{"compound": "Cs2Sn2O3", "space_group": "Pm-3m", "system": "spin-paired calculation", "method": "r2SCAN+rVV10", "volume [Å³/atom]": 25.6, "experiment": "Cs2Sn2O3 (Pnma): volume 26.63 Å³/atom (diffraction)"}
{"compound": "Sn2OS", "space_group": "P4/nmm", "method": "optB86b-vdW", "volume [Å³/atom]": 22.1}
{"compound": "LiPbInSe3", "space_group": "Cmcm", "method": "r2SCAN+rVV10", "volume [Å³/atom]": 23.2}
{"compound": "MgSn3SbTe3", "space_group": "Pm-3m", "method": "r2SCAN meta-GGA", "volume [Å³/atom]": 29.8}
{"compound": "Mg2In2S5", "space_group": "P-3m1", "method": "optB86b-vdW", "volume [Å³/atom]": 22.4}
{"compound": "InGa5B2O12", "space_group": "P2_1/m", "method": "r2SCAN meta-GGA", "volume [Å³/atom]": 9.6}
{"compound": "LiFeP", "space_group": "P4/nmm", "method": "r2SCAN+rVV10", "volume [Å³/atom]": 13.8}
{"compound": "GaSi2P", "space_group": "R3m", "method": "r2SCAN meta-GGA", "volume [Å³/atom]": 20.3}